Relaxed structures from a DFT study of interstitial Ru in Cu2O (Pn-3m)

They can include metastable forms and reference structures, such as a clean host or a free molecule. Learned potentials proposed many of the starting structures, and made any amorphous part.

A periodic cell (Cu36O18Ru, charge -2), relaxed in HSE06:
55
Lattice="0 -4.2466 -8.4931 -8.4931 0 4.2466 -4.2466 8.4931 0" pbc="T T T"
O -3.145 1.083 -7.425
Cu -4.17 -1.987 -6.447
Cu -4.632 2.038 -6.355
Cu -2.139 -0.065 -6.336
Cu -6.263 4.329 -6.217
O -5.271 -0.789 -5.594
O -9.243 3.146 -5.373
O -1.014 -0.99 -5.172
O -5.259 3.335 -5.08
Cu -3.343 4.063 -4.651
Cu -6.436 -1.777 -4.555
Cu -8.585 0.022 -4.475
Cu -10.525 2.026 -4.54
Cu -4.284 0.058 -4.269
Cu -2.148 -2.085 -4.24
Cu -6.331 2.162 -4.234
Cu -2.019 1.747 -3.826
Cu -12.302 3.8 -3.778
O -7.765 -2.651 -3.673
O -7.327 0.873 -3.409
Cu -8.886 3.888 -3.409
O -7.546 5.37 -3.3
O -3.35 0.876 -2.891
Cu -10.758 5.067 -2.369
Cu -8.591 -1.872 -2.251
Cu -4.275 -2.035 -2.151
Cu -6.282 -0.049 -2.195
Cu -6.501 4.327 -2.197
Cu -8.166 1.745 -2.012
Cu -4.365 2.135 -2.014
Ru -10.63 2.556 -2.046
Cu -4.317 6.463 -1.993
Cu -2.127 -0.055 -1.854
O -5.432 3.305 -1.077
O -5.248 -0.946 -0.976
O -5.237 7.484 -0.772
O -9.159 2.453 -0.617
Cu -9.165 4.425 -0.642
Cu -6.352 2.137 0.042
Cu -2.141 2.212 -0.018
Cu -4.302 4.362 -0.04
Cu -6.459 6.314 -0.021
Cu -10.712 6.466 -0.029
Cu -4.155 0.069 0.104
Cu -8.363 -0.02 0.193
O -7.734 5.144 0.654
O -11.919 5.472 1.011
O -7.267 1.065 1.248
O -3.047 1.115 1.152
Cu -6.528 4.313 1.802
Cu -8.491 6.279 1.892
Cu -10.837 4.384 2.019
Cu -8.506 2.144 2.131
Cu -6.123 -0.008 2.201
O -9.748 3.25 2.989

A periodic cell (Cu36O18Ru, charge +4), relaxed in HSE06 with forces of up to 0.16 eV/Å left:
55
Lattice="0 -4.2466 -8.4931 -8.4931 0 4.2466 -4.2466 8.4931 0" pbc="T T T"
O -3.197 0.991 -7.458
Cu -4.298 -2.02 -6.353
Cu -4.384 1.963 -6.44
Cu -2.17 -0.058 -6.315
Cu -6.37 4.276 -6.314
O -5.414 -0.898 -5.399
O -9.57 3.106 -5.381
O -5.329 3.11 -5.356
O -1.177 -1.107 -5.155
Cu -6.505 -1.931 -4.33
Cu -8.529 -0.065 -4.307
Cu -4.26 0.035 -4.281
Cu -10.638 2.02 -4.331
Cu -6.425 2.099 -4.288
Cu -8.496 4.171 -4.332
Cu -4.239 4.181 -4.327
Cu -2.085 1.985 -4.154
Cu -2.296 -2.167 -4.114
Cu -12.481 4.314 -4.083
O -7.493 1.023 -3.259
O -3.12 0.89 -3.076
O -7.237 -3.011 -2.982
O -7.714 5.273 -3.03
Ru -9.608 5.386 -2.354
Cu -6.387 0.072 -2.15
Cu -11.012 3.401 -2.244
Cu -4.114 6.355 -2.188
Cu -3.735 -1.345 -2.116
Cu -8.528 2.039 -2.147
Cu -4.208 2.046 -2.122
Cu -6.457 4.217 -2.136
Cu -8.525 -2.074 -1.983
Cu -1.834 0.054 -2.039
O -5.303 3.171 -1.175
O -5.277 -0.958 -1.082
O -9.605 3.078 -1.058
O -4.986 7.499 -0.992
Cu -8.56 4.281 -0.179
Cu -6.352 2.143 -0.064
Cu -4.258 4.223 -0.089
Cu -10.564 6.397 -0.096
Cu -6.248 6.467 -0.128
Cu -8.5 -0.027 0.038
Cu -4.25 0.083 0.097
Cu -2.112 2.129 0.055
O -7.471 5.411 0.765
O -11.627 5.27 0.905
O -7.388 1.081 1.027
O -3.175 1.131 1.18
Cu -6.48 4.33 1.917
Cu -10.615 4.195 2.028
Cu -8.519 6.367 1.957
Cu -6.343 -0.021 2.06
Cu -8.446 2.109 2.116
O -9.585 3.126 3.131

A periodic cell (Cu36O18Ru, charge +4, net moment 6 μB), relaxed in HSE06 with forces of up to 0.12 eV/Å left:
55
Lattice="0 -4.2466 -8.4931 -8.4931 0 4.2466 -4.2466 8.4931 0" pbc="T T T"
O -3.225 0.957 -7.445
Cu -4.264 -2.052 -6.443
Cu -2.115 -0.083 -6.38
Cu -4.442 1.922 -6.432
Cu -6.446 4.263 -6.434
O -5.292 -0.966 -5.365
O -5.404 3.127 -5.417
O -1.062 -1.12 -5.28
O -9.608 3.149 -5.322
Cu -6.371 -2.054 -4.351
Cu -2.188 -2.168 -4.253
Cu -4.178 0.047 -4.278
Cu -6.412 2.103 -4.266
Cu -8.497 4.234 -4.328
Cu -4.35 4.166 -4.311
Cu -8.489 0.001 -4.222
Cu -10.664 2.07 -4.247
Cu -12.583 4.288 -4.216
O -7.412 1.041 -3.151
O -3.061 1.046 -3.177
O -7.266 -3.148 -3.119
O -7.581 5.344 -3.13
Cu -3.561 -1.359 -2.179
Cu -8.498 2.131 -2.151
Cu -4.186 2.094 -2.151
Cu -6.42 4.254 -2.153
Cu -8.452 -2.134 -2.095
Cu -6.346 -0.044 -2.117
Cu -1.826 0.179 -2.106
Cu -11.27 3.57 -2.118
Ru -9.561 5.364 -2.124
Cu -4.247 6.32 -2.133
O -5.31 3.163 -1.155
O -9.58 3.276 -1.162
O -5.304 -1.203 -1.092
O -5.164 7.486 -1.032
Cu -6.371 2.116 -0.07
Cu -4.21 4.141 -0.072
Cu -8.475 -0.018 -0.017
Cu -4.291 -0.05 -0.012
Cu -10.535 2.133 -0.025
Cu -2.186 2.209 -0.028
Cu -8.481 4.224 0.002
Cu -6.325 6.444 -0.048
Cu -10.657 6.359 0.101
O -7.419 1.082 1.033
O -3.233 1.1 0.988
O -11.764 5.205 1.02
O -7.436 5.375 0.971
Cu -6.399 4.285 2.042
Cu -6.376 -0.018 2.076
Cu -8.45 2.168 2.109
Cu -10.682 4.21 2.133
Cu -8.526 6.383 2.075
O -9.543 3.204 3.174

A periodic cell (Cu36O18Ru, charge -3, net moment 1 μB), relaxed in HSE06 with forces of up to 0.15 eV/Å left:
55
Lattice="0 -4.2466 -8.4931 -8.4931 0 4.2466 -4.2466 8.4931 0" pbc="T T T"
Cu -4.433 3.944 -8.302
O -3.143 0.818 -7.172
Cu -1.915 -0.271 -6.352
Cu -4.274 2.021 -6.256
Cu -6.463 4.278 -6.307
Cu -4.585 -2.832 -5.945
O -5.085 -0.823 -5.855
O -5.459 3.103 -5.263
Cu -6.3 -1.485 -4.479
Cu -4.2 0.023 -4.48
Cu -1.812 -2.037 -4.255
Cu -4.288 4.152 -4.256
Cu -10.817 1.837 -4.188
Ru -10.325 4.523 -4.154
Cu -8.419 0.063 -4.122
Cu -2.072 1.994 -4.064
Cu -6.544 2.185 -4.118
Cu -7.815 4.567 -4.089
O -3.323 0.983 -3.165
O -7.549 1.213 -2.947
Cu -8.757 2.776 -2.78
O -7.131 5.962 -2.829
Cu -7.609 -2.047 -2.566
O -12.085 4.499 -2.584
Cu -5.017 -2.295 -2.531
Cu -4.172 6.31 -2.254
Cu -2.185 -0.063 -2.178
Cu -6.299 0.076 -2.094
Cu -4.315 2.133 -2.134
Cu -6.267 4.568 -2.012
Cu -10.67 3.866 -1.623
O -9.183 -1.413 -1.356
O -5.256 7.407 -1.216
O -5.311 3.278 -1.095
O -5.148 -0.963 -0.999
O -9.323 2.98 -0.732
Cu -8.407 -0.154 -0.26
Cu -6.444 2.196 -0.139
Cu -6.416 6.5 -0.077
Cu -2.055 2.186 0.02
Cu -10.498 6.384 -0.049
Cu -4.152 0.121 0.065
Cu -4.223 4.172 0.104
Cu -8.463 4.319 0.157
O -7.6 1.13 0.797
O -11.586 5.221 0.947
O -3.157 1.234 1.121
O -7.536 5.613 1.092
Cu -6.664 -0.076 1.817
Cu -6.354 4.491 1.929
Cu -8.436 2.138 2.111
Cu -10.562 4.218 2.126
Cu -8.665 6.556 2.223
O -10.198 7.202 3.018
O -9.437 3.231 3.227

A periodic cell (Cu36O18Ru, charge +2, net moment 2 μB), relaxed in HSE06 with forces of up to 0.14 eV/Å left:
55
Lattice="0 -4.2466 -8.4931 -8.4931 0 4.2466 -4.2466 8.4931 0" pbc="T T T"
Cu -0.35 -4.083 -8.34
O -3.189 1.053 -7.463
Cu -4.162 2.218 -6.419
Cu -6.364 4.254 -6.375
Cu -4.318 -2.206 -6.327
Cu -2.198 0.02 -6.331
O -9.485 3.095 -5.4
O -5.294 -1.042 -5.284
O -5.167 3.323 -5.334
O -1.159 -1.001 -5.23
Cu -10.481 1.808 -4.386
Cu -8.123 4.1 -4.401
Cu -4.224 0.037 -4.261
Cu -6.268 2.229 -4.332
Cu -2.169 -2.093 -4.172
Cu -8.482 0.009 -4.249
Ru -10.607 4.251 -4.242
Cu -4.142 4.32 -4.154
Cu -6.49 -1.791 -4.107
O -7.442 1.21 -3.326
O -3.179 1.077 -3.177
O -7.484 -3.078 -3.093
O -7.439 5.288 -3.149
Cu -4.347 -2.154 -2.18
Cu -6.457 0.101 -2.225
Cu -8.521 2.206 -2.206
Cu -2.129 0.001 -2.138
Cu -4.235 2.126 -2.129
Cu -6.341 4.259 -2.111
Cu -4.132 6.412 -2.065
Cu -8.599 -2.055 -2.031
Cu -10.73 4.413 -1.759
O -5.45 -1.054 -1.192
O -5.292 3.173 -1.08
O -5.282 7.467 -1.093
O -9.553 3.183 -1.037
Cu -4.34 -0.06 -0.095
Cu -6.308 6.355 -0.074
Cu -8.544 0.058 0.014
Cu -10.593 2.121 0.027
Cu -6.375 2.135 -0.036
Cu -8.429 4.205 -0.021
Cu -4.255 4.218 0.005
Cu -10.61 6.375 0.001
Cu -2.207 2.035 0.077
O -7.416 1.077 1.03
O -7.325 5.264 0.981
O -3.312 0.942 1.077
O -11.525 5.31 1.192
Cu -6.246 -0.156 1.759
Cu -8.376 6.32 2.026
Cu -6.286 4.239 2.078
Cu -8.447 2.055 2.199
Cu -10.51 4.16 2.224
O -9.521 3.054 3.323

A periodic cell (Cu36O18Ru, charge +2, net moment 4 μB), relaxed in HSE06:
55
Lattice="0 -4.2466 -8.4931 -8.4931 0 4.2466 -4.2466 8.4931 0" pbc="T T T"
Cu -0.355 -4.06 -8.336
O -3.186 1.053 -7.457
Cu -4.172 2.203 -6.413
Cu -6.363 4.254 -6.373
Cu -4.307 -2.19 -6.333
Cu -2.192 0.023 -6.327
O -9.467 3.072 -5.423
O -5.295 -1.041 -5.289
O -5.181 3.305 -5.332
O -1.163 -0.986 -5.208
Cu -10.46 1.752 -4.41
Cu -8.118 4.076 -4.407
Cu -4.232 0.033 -4.254
Cu -6.271 2.205 -4.325
Cu -2.171 -2.096 -4.166
Cu -8.484 0.008 -4.249
Ru -10.606 4.254 -4.245
Cu -4.166 4.315 -4.158
Cu -6.511 -1.736 -4.085
O -7.44 1.197 -3.306
O -3.184 1.073 -3.173
O -7.451 5.276 -3.161
O -7.503 -3.056 -3.071
Cu -4.339 -2.152 -2.18
Cu -6.446 0.107 -2.194
Cu -8.526 2.194 -2.196
Cu -2.129 0.003 -2.133
Cu -4.237 2.127 -2.127
Cu -6.346 4.256 -2.117
Cu -4.14 6.411 -2.068
Cu -8.599 -2.025 -2.014
Cu -10.755 4.417 -1.75
O -5.428 -1.055 -1.175
O -5.29 3.181 -1.081
O -5.271 7.479 -1.086
O -9.574 3.18 -1.047
Cu -4.314 -0.055 -0.092
Cu -6.306 6.358 -0.083
Cu -8.532 0.064 0.028
Cu -10.6 2.119 0.031
Cu -6.37 2.138 -0.037
Cu -8.44 4.196 -0.033
Cu -4.246 4.224 0
Cu -10.61 6.376 0
Cu -2.204 2.057 0.073
O -7.397 1.079 1.042
O -7.318 5.248 0.957
O -3.296 0.957 1.078
O -11.545 5.313 1.174
Cu -6.218 -0.157 1.749
Cu -8.373 6.287 2.01
Cu -6.289 4.237 2.075
Cu -8.443 2.067 2.191
Cu -10.523 4.154 2.192
O -9.527 3.065 3.303

A periodic cell (Cu36O18Ru, charge +1, net moment 1 μB), relaxed in HSE06 with forces of up to 0.26 eV/Å left:
55
Lattice="0 -4.2466 -8.4931 -8.4931 0 4.2466 -4.2466 8.4931 0" pbc="T T T"
O -3.378 1.226 -7.29
Cu -4.188 -2.097 -6.485
Cu -6.419 4.251 -6.322
Cu -4.425 2.248 -6.195
Cu -2.336 0.161 -6.041
O -1.181 -1.159 -5.411
O -5.274 -1.08 -5.389
O -9.529 3.082 -5.213
O -5.479 3.252 -5.1
Cu -8.388 -0.213 -4.431
Cu -6.297 -2.179 -4.322
Cu -2.16 -2.187 -4.266
Cu -2.163 2.074 -4.254
Cu -4.293 -0.028 -4.227
Cu -8.486 4.201 -4.211
Cu -6.502 2.061 -4.146
Cu -10.756 2.317 -4.081
Cu -4.265 4.234 -4.135
O -7.408 -3.192 -3.252
O -7.575 0.905 -3.208
O -3.193 1.002 -3.165
O -7.432 5.268 -3.166
Cu -8.647 -2.154 -2.346
Cu -6.428 -0.102 -2.186
Cu -2.094 -0.101 -2.159
Cu -8.595 2.01 -2.144
Cu -6.383 4.194 -2.118
Cu -10.645 4.252 -2.126
Cu -4.179 6.246 -2.09
Cu -8.513 6.324 -2.145
Cu -4.086 2.119 -1.99
O -5.34 -1.12 -1.112
O -9.607 3.129 -1.091
O -5.291 3.18 -1.064
O -5.28 7.319 -1.083
Ru -1.91 1.849 -0.265
Cu -8.462 -0.244 -0.157
Cu -4.234 -0.07 -0.08
Cu -6.28 1.962 -0.14
Cu -8.505 4.191 -0.068
Cu -10.581 6.277 -0.019
Cu -6.437 6.359 -0.016
Cu -2.39 4.137 0.116
Cu -4.698 4.46 0.163
O -7.202 0.687 0.791
O -3.163 0.994 0.981
O -7.483 5.265 1.036
O -11.568 5.21 1.109
Cu -8.222 1.76 1.828
Cu -10.404 4.038 1.93
Cu -6.238 -0.209 2.056
Cu -6.405 4.221 2.106
Cu -8.515 6.276 2.167
O -9.201 2.913 2.81
Cu -12.724 8.448 4.2

A periodic cell (Cu36O18Ru, charge +3, net moment 1 μB), relaxed in DD-RSH-CAM with forces of up to 0.33 eV/Å left:
55
Lattice="0 -4.2466 -8.4931 -8.4931 0 4.2466 -4.2466 8.4931 0" pbc="T T T"
Cu -0.342 -4.125 -8.347
O -3.186 1.003 -7.455
Cu -4.146 2.179 -6.406
Cu -6.363 4.254 -6.372
Cu -4.332 -2.165 -6.339
Cu -2.185 0.002 -6.317
O -9.5 3.101 -5.395
O -5.291 -0.991 -5.289
O -5.173 3.3 -5.349
O -1.147 -0.999 -5.221
Cu -10.476 1.766 -4.357
Cu -8.141 4.14 -4.396
Cu -6.287 2.236 -4.315
Cu -2.152 -2.078 -4.168
Cu -8.483 0.006 -4.248
Cu -4.237 0.068 -4.246
Ru -10.604 4.269 -4.246
Cu -4.136 4.296 -4.168
Cu -6.491 -1.762 -4.141
O -7.462 1.209 -3.309
O -3.179 1.077 -3.162
O -7.414 5.295 -3.158
O -7.477 -3.085 -3.1
Cu -4.323 -2.131 -2.196
Cu -6.429 0.109 -2.227
Cu -8.524 2.229 -2.181
Cu -2.146 -0.005 -2.127
Cu -4.236 2.127 -2.127
Cu -6.328 4.261 -2.125
Cu -4.153 6.39 -2.051
Cu -8.585 -2.037 -2.029
Cu -10.7 4.409 -1.77
O -5.435 -1.06 -1.18
O -5.293 3.179 -1.092
O -5.31 7.454 -1.089
O -9.57 3.189 -1.002
Cu -4.342 -0.036 -0.083
Cu -6.369 2.131 -0.067
Cu -6.326 6.336 -0.078
Cu -8.542 0.061 0.005
Cu -8.431 4.201 -0.007
Cu -4.238 4.19 -0.006
Cu -10.61 6.376 -0.002
Cu -2.19 2.025 0.064
Cu -10.6 2.128 0.059
O -7.401 1.074 0.997
O -7.334 5.259 0.975
O -3.305 0.961 1.096
O -11.536 5.319 1.176
Cu -6.271 -0.146 1.763
Cu -8.39 6.3 2.026
Cu -6.293 4.257 2.068
Cu -8.446 2.034 2.177
Cu -10.54 4.149 2.221
O -9.507 3.052 3.306

A periodic cell (Cu36O18Ru, charge +2), relaxed in DD-RSH-CAM with forces of up to 0.25 eV/Å left:
55
Lattice="0 -4.2466 -8.4931 -8.4931 0 4.2466 -4.2466 8.4931 0" pbc="T T T"
O -3.194 1.024 -7.459
Cu -6.295 0.014 -6.406
Cu -4.183 2.175 -6.413
Cu -6.362 4.248 -6.374
Cu -4.306 -2.173 -6.325
Cu -2.185 0.001 -6.339
O -9.518 3.122 -5.38
O -5.284 -1.006 -5.287
O -1.131 -1.011 -5.251
O -5.183 3.304 -5.343
Cu -10.504 1.811 -4.385
Cu -8.153 4.127 -4.374
Cu -4.214 0.056 -4.254
Cu -6.284 2.222 -4.323
Ru -10.605 4.266 -4.254
Cu -2.143 -2.083 -4.175
Cu -8.483 0.012 -4.241
Cu -4.146 4.306 -4.18
Cu -6.467 -1.786 -4.109
O -7.45 1.204 -3.311
O -3.169 1.083 -3.161
O -7.462 -3.103 -3.13
O -7.416 5.318 -3.142
Cu -4.319 -2.12 -2.161
Cu -6.45 0.107 -2.205
Cu -8.524 2.203 -2.184
Cu -8.574 -2.059 -2.057
Cu -2.126 -0.013 -2.139
Cu -4.235 2.125 -2.124
Cu -6.342 4.266 -2.109
Cu -4.157 6.373 -2.095
Cu -10.717 4.395 -1.818
O -5.443 -1.044 -1.161
O -5.298 3.17 -1.088
O -5.299 7.428 -1.105
O -9.566 3.192 -1.029
Cu -4.326 -0.048 -0.072
Cu -6.332 6.34 -0.071
Cu -8.536 0.063 -0.006
Cu -10.592 2.125 0.038
Cu -6.385 2.139 -0.045
Cu -8.444 4.201 -0.002
Cu -4.256 4.202 0.001
Cu -10.61 6.374 -0.003
Cu -0.317 0.135 0.116
Cu -2.191 2.034 0.082
O -7.42 1.08 1.021
O -7.351 5.269 0.998
O -3.297 0.955 1.097
O -11.522 5.295 1.159
Cu -6.263 -0.138 1.786
Cu -8.399 6.318 2.053
Cu -8.452 2.068 2.187
Cu -10.514 4.152 2.21
O -9.518 3.063 3.327

A periodic cell (Cu36O18Ru, charge +1, net moment 3 μB), relaxed in DD-RSH-CAM with forces of up to 0.12 eV/Å left:
55
Lattice="0 -4.2466 -8.4931 -8.4931 0 4.2466 -4.2466 8.4931 0" pbc="T T T"
O -3.338 1.236 -7.301
Cu -4.222 -2.123 -6.455
Cu -6.424 4.216 -6.333
Cu -4.4 2.231 -6.224
Cu -2.308 0.156 -6.034
O -1.144 -1.171 -5.391
O -5.292 -1.093 -5.362
O -9.525 3.112 -5.254
O -5.446 3.232 -5.128
Cu -8.376 -0.209 -4.408
Cu -6.333 -2.192 -4.308
Cu -2.126 2.078 -4.261
Cu -2.148 -2.182 -4.249
Cu -4.282 -0.031 -4.238
Cu -6.464 2.047 -4.165
Cu -8.487 4.21 -4.227
Cu -4.243 4.224 -4.163
Cu -10.736 2.341 -4.104
O -7.439 -3.214 -3.236
O -7.554 0.923 -3.209
O -3.177 1.007 -3.186
O -7.426 5.256 -3.17
Cu -8.646 -2.169 -2.325
Cu -6.419 -0.094 -2.189
Cu -2.092 -0.118 -2.184
Cu -8.573 2.026 -2.154
Cu -8.504 6.313 -2.155
Cu -10.641 4.247 -2.122
Cu -6.379 4.18 -2.122
Cu -4.179 6.247 -2.107
Cu -4.085 2.103 -2.024
O -5.34 -1.135 -1.136
O -9.576 3.141 -1.097
O -5.269 3.152 -1.095
O -5.287 7.302 -1.105
Ru -1.978 1.837 -0.206
Cu -8.473 -0.206 -0.123
Cu -4.25 -0.104 -0.073
Cu -6.293 1.992 -0.136
Cu -8.483 4.188 -0.051
Cu -4.243 8.419 -0.052
Cu -10.587 6.274 -0.039
Cu -6.428 6.346 -0.025
Cu -2.392 4.151 0.112
Cu -4.714 4.458 0.166
O -7.244 0.764 0.823
O -3.207 0.97 1.008
O -7.465 5.267 1.049
O -11.572 5.215 1.098
Cu -8.262 1.84 1.858
Cu -10.425 4.045 1.93
Cu -6.269 -0.16 2.059
Cu -6.403 4.212 2.12
Cu -8.51 6.285 2.158
O -9.273 2.928 2.879

A periodic cell (Cu36O18Ru, net moment 2 μB), relaxed in DD-RSH-CAM with forces of up to 0.15 eV/Å left:
55
Lattice="0 -4.2466 -8.4931 -8.4931 0 4.2466 -4.2466 8.4931 0" pbc="T T T"
O -3.019 1.058 -7.533
Ru -1.811 -0.199 -6.634
Cu -6.275 4.204 -6.503
Cu -4.038 -2.018 -6.441
Cu -4.087 2.06 -6.39
O -0.714 -1.386 -5.524
O -5.239 -1.007 -5.419
O -5.203 3.177 -5.414
O -9.478 3.264 -5.406
Cu -6.224 -2.178 -4.456
Cu -2.714 0.185 -4.522
Cu -1.971 -2.242 -4.448
Cu -8.377 0.066 -4.327
Cu -10.468 2.146 -4.334
Cu -6.355 2.267 -4.307
Cu -4.19 4.248 -4.313
Cu -8.415 4.332 -4.35
Cu -4.957 0.219 -3.951
O -7.154 -3.393 -3.462
O -7.4 5.438 -3.285
O -7.369 1.183 -3.232
O -3.309 1.228 -3.021
Cu -8.207 -2.36 -2.41
Cu -4.249 -2.025 -2.223
Cu -10.454 4.188 -2.194
Cu -4.241 6.378 -2.223
Cu -6.456 0.091 -2.057
Cu -8.544 2.098 -2.095
Cu -6.422 4.374 -2.146
Cu -2.188 0.136 -2.028
Cu -4.396 2.267 -2.013
O -5.307 7.444 -1.2
O -5.347 -1.036 -1.117
O -9.497 3.246 -0.975
O -5.448 3.33 -0.983
Cu -8.477 -0.057 -0.165
Cu -2.034 2.111 -0.072
Cu -6.32 6.424 -0.074
Cu -4.252 -0.011 -0.05
Cu -6.463 2.156 0.004
Cu -8.431 4.342 0.002
Cu -4.211 4.271 0.007
Cu -10.588 6.352 -0.036
Cu -10.645 2.439 0.254
O -7.506 1.006 0.989
O -3.118 1.005 0.957
O -11.646 5.296 1.038
O -7.345 5.39 1.028
Cu -6.343 0.006 2.003
Cu -8.477 2.124 2.058
Cu -10.555 4.298 2.124
Cu -6.31 4.299 2.064
Cu -8.416 6.447 2.06
O -9.459 3.226 3.13
Cu -12.626 8.396 4.07

A periodic cell (Cu36O18Ru, charge -1, net moment 1 μB), relaxed in DD-RSH-CAM with forces of up to 0.12 eV/Å left:
55
Lattice="0 -4.2466 -8.4931 -8.4931 0 4.2466 -4.2466 8.4931 0" pbc="T T T"
O -3.375 0.954 -7.646
Cu -4.337 2.092 -6.527
Cu -4.189 -2.012 -6.437
Cu -2.223 0.126 -6.436
Cu -6.312 4.285 -6.331
O -5.224 -0.822 -5.532
O -5.217 3.201 -5.369
O -1.101 -0.803 -5.283
O -9.424 3.083 -5.201
Cu -3.517 4.012 -4.598
Cu -6.379 -1.816 -4.501
Cu -8.554 0.025 -4.421
Cu -6.277 2.103 -4.391
Cu -2.113 -1.964 -4.3
Cu -4.214 0.052 -4.255
Cu -10.663 2.037 -4.332
Cu -12.669 4.273 -4.157
Cu -1.927 1.79 -3.775
O -7.703 -2.654 -3.55
Cu -8.823 4.032 -3.518
O -7.263 0.907 -3.432
O -7.427 5.469 -3.297
O -3.258 0.864 -2.895
Cu -6.469 4.311 -2.261
Cu -8.638 -1.784 -2.246
Cu -6.259 -0.061 -2.228
Cu -10.696 5.166 -2.236
Cu -4.216 -2.043 -2.129
Cu -4.367 2.053 -2.079
Cu -8.063 1.781 -2.014
Cu -4.331 6.387 -2.045
Ru -10.378 2.768 -1.864
Cu -2.142 -0.139 -1.841
O -5.568 3.111 -1.207
O -5.268 -0.995 -0.996
O -5.284 7.325 -0.792
O -8.99 2.457 -0.538
Cu -9.029 4.526 -0.483
Cu -4.462 4.15 -0.183
Cu -2.168 2.189 -0.033
Cu -6.531 6.246 0.037
Cu -10.69 6.477 0.017
Cu -4.22 0.038 0.105
Cu -6.396 2.062 0.076
Cu -8.394 0.001 0.164
O -7.729 5.157 0.888
O -11.835 5.441 1.022
O -3.117 1.105 1.117
O -7.294 1.01 1.302
Cu -6.493 4.271 1.915
Cu -10.764 4.337 2.024
Cu -8.553 6.279 2.079
Cu -8.472 2.131 2.194
Cu -6.21 -0.059 2.288
O -9.702 3.239 3.046

A periodic cell (Cu36O18Ru, charge -2), relaxed in DD-RSH-CAM with forces of up to 0.10 eV/Å left:
55
Lattice="0 -4.2466 -8.4931 -8.4931 0 4.2466 -4.2466 8.4931 0" pbc="T T T"
O -3.142 1.106 -7.426
Cu -4.179 -1.991 -6.443
Cu -2.149 -0.059 -6.347
Cu -4.628 2.041 -6.341
Cu -6.327 4.337 -6.226
O -5.259 -0.787 -5.585
O -9.248 3.152 -5.414
O -1.03 -0.991 -5.189
O -5.329 3.34 -5.096
Cu -3.424 4.057 -4.664
Cu -6.434 -1.771 -4.563
Cu -8.575 0.018 -4.458
Cu -10.512 2.033 -4.545
Cu -4.279 0.064 -4.263
Cu -2.128 -2.094 -4.228
Cu -6.369 2.163 -4.236
Cu -2.027 1.744 -3.823
Cu -12.317 3.836 -3.796
O -7.755 -2.628 -3.666
Cu -8.868 3.889 -3.476
O -7.32 0.868 -3.387
O -7.518 5.379 -3.263
O -3.347 0.877 -2.884
Cu -10.74 5.065 -2.363
Cu -8.598 -1.867 -2.254
Cu -6.273 -0.056 -2.191
Cu -6.466 4.323 -2.187
Cu -4.248 -2.027 -2.135
Cu -8.166 1.74 -2.003
Cu -4.361 2.138 -2.018
Ru -10.617 2.557 -2.043
Cu -4.317 6.455 -2.001
Cu -2.133 -0.065 -1.853
O -5.42 3.291 -1.061
O -5.252 -0.965 -0.98
O -5.244 7.461 -0.789
O -9.17 2.434 -0.615
Cu -9.136 4.413 -0.611
Cu -2.128 2.204 -0.032
Cu -4.287 4.353 -0.03
Cu -6.455 6.305 -0.029
Cu -10.707 6.474 -0.006
Cu -4.17 0.07 0.091
Cu -6.368 2.146 0.051
Cu -8.381 -0.015 0.178
O -7.702 5.143 0.674
O -11.889 5.471 1.033
O -3.069 1.133 1.126
O -7.279 1.059 1.242
Cu -6.512 4.304 1.816
Cu -8.474 6.283 1.881
Cu -10.821 4.37 2.02
Cu -8.504 2.141 2.139
Cu -6.136 -0.004 2.187
O -9.738 3.257 2.995

A periodic cell (Cu36O18Ru, charge +4), relaxed in DD-RSH-CAM:
55
Lattice="0 -4.2466 -8.4931 -8.4931 0 4.2466 -4.2466 8.4931 0" pbc="T T T"
O -3.23 0.984 -7.434
Cu -4.305 -2.045 -6.422
Cu -4.344 2.042 -6.438
Cu -6.413 4.289 -6.382
Cu -2.174 -0.065 -6.323
O -5.382 -0.905 -5.444
O -9.613 3.061 -5.376
O -5.329 3.184 -5.4
O -1.159 -1.132 -5.202
Cu -6.398 -1.904 -4.301
Cu -8.481 -0.08 -4.311
Cu -4.252 0.081 -4.344
Cu -10.667 2.009 -4.29
Cu -6.402 2.135 -4.342
Cu -8.553 4.119 -4.307
Cu -4.283 4.194 -4.283
Cu -2.334 -2.177 -4.191
Cu -2.075 1.942 -4.156
Cu -12.44 4.371 -4.071
O -7.444 1.039 -3.311
O -3.145 0.892 -3.052
O -7.802 5.315 -3.085
O -7.078 -3.005 -2.958
Cu -3.581 -1.036 -2.166
Cu -6.398 0.024 -2.191
Cu -8.482 2.002 -2.154
Cu -10.906 3.486 -2.21
Ru -9.496 5.601 -2.192
Cu -4.247 2.059 -2.113
Cu -6.541 4.254 -2.142
Cu -4.183 6.339 -2.084
Cu -8.465 -2.104 -2
Cu -1.69 0.223 -2.014
O -5.389 -1.199 -1.17
O -5.358 3.194 -1.188
O -9.513 3.002 -1.002
O -5 7.539 -0.934
Cu -8.553 4.251 -0.165
Cu -6.353 2.114 -0.09
Cu -4.294 4.216 -0.071
Cu -6.298 6.516 -0.124
Cu -8.491 -0.073 0.014
Cu -2.111 2.092 0.034
Cu -4.367 -0.053 0.067
Cu -10.725 6.378 0.051
O -7.509 5.415 0.742
O -7.362 1.028 0.993
O -3.25 1.075 1.071
O -11.718 5.201 1.066
Cu -6.471 4.343 1.892
Cu -8.55 6.349 1.954
Cu -6.366 -0.08 2.054
Cu -8.38 2.099 2.094
Cu -10.635 4.132 2.119
O -9.518 3.084 3.152
